Q: What does r2SCAN give for AlCu2Ag in P3m1, no. 156 (remark: doubtful)?
A: The average DOS within approximately ±0.4 eV of the Fermi level is 0.243 states/eV per atom.

Q: What does HSE06 give for Mg3Ca3N4 in P2/m, no. 10?
A: The theoretical VBM–CBM gap is 1.19 eV.

Q: What does HSE06 give for AlLu2YN4 in R3m, no. 160?
A: The theoretical VBM–CBM gap is 1.21 eV.

Task: estimate the PBEsol result for Ir3CeB2 in P6/mmm, no. 191.
Answer: density ρ 15.27 g/cm³, mean nearest-neighbour (NN) spacing 2.365 Å, a-axis lattice constant 5.456 Å, lattice parameter c 3.115 Å and average Ce-site bond length (20 nearest neighbors) 3.141 Å
In experiments on it, a = 5.52, c = 3.066 Å (diffraction).